Computed values

## delafossite CuAlO2 in R-3m, rhombohedral, -3% biaxial strain in the (0001) plane
PBEsol results
a-axis length: 2.765 Å
c lattice constant: 17.09 Å
ρ_calc: 5.394 g/cm^3
⟨dNN⟩: 1.864 Å
shortest bond length from Al to its first coordination sphere: 1.878 Å
longest Al bond length in the first coordination shell: 1.878 Å
experiment: unstrained CuAlO2 (delafossite, R-3m): density = 5.06 g/cm³; unstrained CuAlO2 (rhombohedral, R-3m): a = 2.864, c = 16.95 Å

## β-PbO2
r2SCAN results
a-axis length: 4.994 Å
c lattice constant: 3.412 Å
ρ_calc: 9.335 g/cm^3
⟨dNN⟩: 2.170 Å
shortest bond length from Pb to its first coordination sphere: 2.170 Å
longest Pb bond length in the first coordination shell: 2.183 Å
experiment: a = 4.958, c = 3.388 Å (rutile), density = 9.643 g/cm³ (plattnerite (tetragonal, C4))

## LaAlGe in I41md, tetragonal, +1.2% biaxial strain in the (001) plane
PBEsol results
a-axis length: 4.361 Å
c lattice constant: 14.63 Å
ρ_calc: 5.692 g/cm^3
⟨dNN⟩: 2.723 Å
shortest bond length from Al to its first coordination sphere: 2.454 Å
longest Al bond length in the first coordination shell: 2.491 Å
experiment: unstrained LaAlGe (tetragonal, ordered alpha-ThSi2 derivative, I41md): a = 4.339, c = 14.821 Å (single crystal, 300 K, powder XRD)

## B2 NiAl in Pm-3m
PBEsol results
a-axis length: 2.862 Å
ρ_calc: 6.066 g/cm^3
⟨dNN⟩: 2.479 Å
experiment: a = 2.887 Å (B2), density = 5.86 g/cm³

## beta-BaCu2S2
r2SCAN results
a-axis length: 3.887 Å
c lattice constant: 12.64 Å
ρ_calc: 5.714 g/cm^3
⟨dNN⟩: 2.565 Å
experiment: a = 3.91 Å

## Al3NP2 in P3m1, trigonal, -1.6% biaxial strain in the (11-20) plane
r2SCAN results
a-axis length: 3.577 Å
c lattice constant: 8.815 Å
ρ_calc: 2.630 g/cm^3
⟨dNN⟩: 2.103 Å
shortest bond length from N to its first coordination sphere: 1.874 Å
longest N bond length in the first coordination shell: 2.163 Å

## rock-salt LiBr in Fm-3m
PBEsol results
a-axis length: 5.410 Å
ρ_calc: 3.643 g/cm^3
⟨dNN⟩: 2.705 Å
average distance from Li to its 6 nearest neighbors: 2.705 Å
experiment: a = 5.5 Å (rock-salt, powder X-ray diffraction), density = 3.47 g/cm³ (given as specific gravity)

## Ti2AlC MAX phase in P63/mmc, hexagonal
PBEsol results
a-axis length: 3.038 Å
c lattice constant: 13.64 Å
ρ_calc: 4.105 g/cm^3
⟨dNN⟩: 2.285 Å
shortest bond length from Al to its first coordination sphere: 2.872 Å
longest Al bond length in the first coordination shell: 3.038 Å
experiment: a = 3.04, c = 13.6 Å (powder, XRD), density = 4.1 g/cm³ (211 MAX phase)